DFT results

wurtzite HgTe [P6<sub>3</sub>mc, hexagonal] by r2SCAN → volume 36 Å³/atom; vs observed: HgTe (F-43m): volume = 34.01 Å³/atom (diffraction)
CaCoSi<sub>2</sub>O<sub>6</sub> pyroxene, FM spin arrangement by PBEsol+U → largest spin moment on one atom 2.601 μB; vs observed: CaCoSi2O6 (C2/c): ordered moment = 3.3 μB (for Co, give or take 0.15, by neutron diffraction, on a powder)
Ba2TiSnO6 [P4/mmm], +1.5% biaxial strain in the (001) plane by MACE-MPA-0+D3(BJ) (machine-learned potential) → volume 14 Å³/atom
Ruddlesden-Popper Sr<sub>2</sub>SnO<sub>4</sub> [I4/mmm, tetragonal] by PBEsol → mean electron mass 0.35 m_e
TiNiSi<sub>4</sub> [Amm2, orthorhombic] by r2SCAN → longest distance from Ni to its first shell of neighbours 2.736 Å
δ′-Ti<sub>2</sub>N [I4<sub>1</sub>/amd, tetragonal], under biaxial strain of +1.5% in the (001) plane by PBEsol → volume 13 Å³/atom; vs observed: unstrained Ti2N (I41/amd): volume = 12.58 Å³/atom (diffraction)
BaSrPb<sub>2</sub>O<sub>6</sub> [Imm2, orthorhombic] by PBEsol → calculated band gap 0.4 eV
α-Mg<sub>3</sub>Bi<sub>2</sub> by PBEsol → energy of formation -0.2 eV/atom; vs observed: formation enthalpy = -126.8 kJ/mol, or -0.2628 eV/atom
ScCdInO<sub>4</sub> [R3m, rhombohedral] by SevenNet-l3i5+D3(BJ) (machine-learned potential) → energy of formation -2.1 eV/atom
Ga<sub>4</sub>N<sub>2</sub>PAs [P3m1, trigonal], +2.25% uniaxial strain parallel to [0001] by LDA → calculated band gap 0.0 eV
TaVCN [P3m1, trigonal], under biaxial strain of +4.5% in the (10-10) plane by PBE → volume 11 Å³/atom
Ni<sub>3</sub>Pd [P6<sub>3</sub>/mmc, hexagonal] by SevenNet-l3i5 (machine-learned potential) → shear modulus (Hill average) 49.19 GPa, Young's modulus (Hill average) 135.9 GPa, energy relative to the Fm-3m structure -90.65 meV/atom, Poisson's ratio (Hill average) 0.381, longitudinal speed of sound in a polycrystal 5.140 km/s, transverse speed of sound in a polycrystal 2.254 km/s
ordered NbS<sub>0.25</sub>Se<sub>1.75</sub> [P3m1, trigonal], under biaxial strain of -2% in the (0001) plane by PBE+D3(BJ) → strain normal to the (0001) plane 0.787 %
Ba<sub>2</sub>ZrTiO<sub>6</sub> [Fm-3m, cubic] by PBEsol → lowest optical phonon at the zone centre (negative if imaginary) 112.7 cm⁻¹, mean electronic relative permittivity 5.684, long-wavelength refractive index (mean over directions) 2.384, birefringence (extraordinary less ordinary index) 0.000
BaCaLuAsO<sub>6</sub> [P4/nmm, tetragonal] by PBE+D3(BJ) (remark: doubtful: it includes the strain energy of another functional's geometry) → energy of formation -2.6 eV/atom
Ni4CoGd [Cmmm, No. 65], +1% uniaxial strain along [100] by PBEsol → volume 13 Å³/atom
K<sub>2</sub>AuMnF<sub>6</sub> [Fm-3m, cubic] by PBE → net moment 0.4 μB/atom
Hf<sub>3</sub>Co<sub>3</sub>Ge<sub>2</sub>Si [P-6, hexagonal] by PBEsol → density of states within about 0.2 eV of the Fermi level 0.657 states/eV per atom, spin polarisation near the Fermi level 0.97 %, largest spin moment on one atom 0.108 μB
PbCaNbSnO<sub>6</sub> [F-43m, cubic] by PBEsol → volume 13 Å³/atom
Cs<sub>2</sub>SnBr<sub>3</sub>I<sub>3</sub> [R3m, rhombohedral], under biaxial strain of +1% in the (11-20) plane by PBEsol → volume 40 Å³/atom
CoNi<sub>2</sub>AgAl<sub>4</sub> [P4/mmm, tetragonal] by LDA → density of states within about 0.2 eV of the Fermi level 0.487 states/eV per atom
GaSb, fixed InSb cell by RPBE+D3 → bulk modulus 16 GPa; vs observed: unstrained GaSb (zincblende, F-43m): bulk modulus = 57 GPa
PdPtGeSi [Pm, monoclinic], fixed PdNiGeSi cell by PBE → density of states within about 0.2 eV of the Fermi level 0.258 states/eV per atom
Al2PAs [R3m], -1.5% uniaxial strain along [0001] by GFN1-xTB (tight binding) → volume 21 Å³/atom
GeSc<sub>2</sub>Te<sub>4</sub> [R3m, rhombohedral] by LDA → volume 27 Å³/atom
Zn<sub>3</sub>SeTe<sub>2</sub> [Imm2, orthorhombic] by HSEsol → calculated smallest direct gap 1.912 eV
Fe<sub>7</sub>Co<sub>6</sub>Ni [P2/m, monoclinic], under biaxial strain of +0.5% in the (001) plane by PBE → net moment 2.2 μB/atom
HFeO<sub>2</sub> [P-1, triclinic], at 6 GPa by MS2 → calculated band gap 1.0 eV
FeCoNi [Pmm2, orthorhombic] by SevenNet-l3i5 (machine-learned potential) (remark: without LO-TO splitting) → top optical phonon 265 cm-1
Al<sub>2</sub>Cu [P-3m1, trigonal], under biaxial strain of -1% in the (0001) plane by PBEsol → lowest optical phonon at the zone centre (negative if imaginary) 158.6 cm⁻¹
MgCo<sub>2</sub> [P6<sub>3</sub>/mmc, hexagonal], FM spin arrangement by LDA → calculated band gap 0.0 eV
hexagonal La2O3 [P-3m1], +3% uniaxial strain along [11-20] by PBE → energy relative to the unstrained cell 4.002 meV/atom, uniaxial stress, positive in tension 2.557 GPa